DFT results

DFT-PBEsol run on rock salt SrS in Fm-3m, #225 (remark: without LO-TO splitting) finished: ω_max(Γ) = 185 cm⁻¹ [measured: zone-centre TO phonon = 185 cm⁻¹]
DFT-PBEsol run on ordered Cd0.5Mg0.5S in R3m, #160 finished: D_calc = 3.526 g cm⁻³, mean distance to the closest neighbouring atom = 2.466 Å, lattice parameter a = 4.066 Å, c lattice constant = 19.82 Å, avg. NN distance at the Mg site (4 neighbors) = 2.457 Å
DFT-r2SCAN run on Ti2C in R-3m, #166 finished: (ρλ)_ab = 10.10 10⁻¹⁶ Ω m², c-axis resistivity scaling figure of merit (ρ_0λ) = 19.69 10⁻¹⁶ Ω m²
DFT-HSE06 run on OsAs2 in Pnnm, #58, fixed FeAs2 cell finished: calculated direct band gap = 1.791 eV
DFT (LDA) run on Co2ZrSi2 in I4/mmm, #139, at a pressure of 5 GPa finished: cell volume per atom = 12.6 Å3/atom
DFT-PBEsol run on Y2C in R-3m, #166, under biaxial strain of -2% in the (0001) plane finished: out-of-plane strain ε_⊥ for the (0001) orientation = 0.822 %
DFT-PBEsol run on body-centered cubic Na, input structure in space group I-43d finished: bulk modulus = 8 GPa [measured: bulk modulus = 6.8 GPa (bcc, 298 K)]
PET-OMAD-S (machine-learned potential) run on antifluorite Na2Se, under biaxial strain of +0.5% in the (111) plane finished: cell volume per atom = 26.2 Å3/atom [measured: unstrained Na2Se (Fm-3m): volume = 26.31 Å³/atom (diffraction)]
DFT-PBE run on AgAlS2 in P3m1, +1.5% uniaxial strain along [0001] finished: strain-induced change in total energy = 1.823 meV atom⁻¹, uniaxial stress (+ tensile, − compressive) = 2.135 GPa
DFT-PBEsol run on ScYAl2N4 in R3m, #160 (remark: doubtful: the gap is so narrow that the bands may be inverted) finished: conduction-band effective mass = 0.30 m0
AM05 run on Ir3Si in Pm-3m, #221, fixed Ni3Si cell (remark: doubtful) finished: Fermi-surface average of v_F = 4.131 10⁵ m/s
DFT-PBEsol run on BaAlGeH in P3m1, #156, at a pressure of 8 GPa finished: dilatation ΔV/V = -12.30 %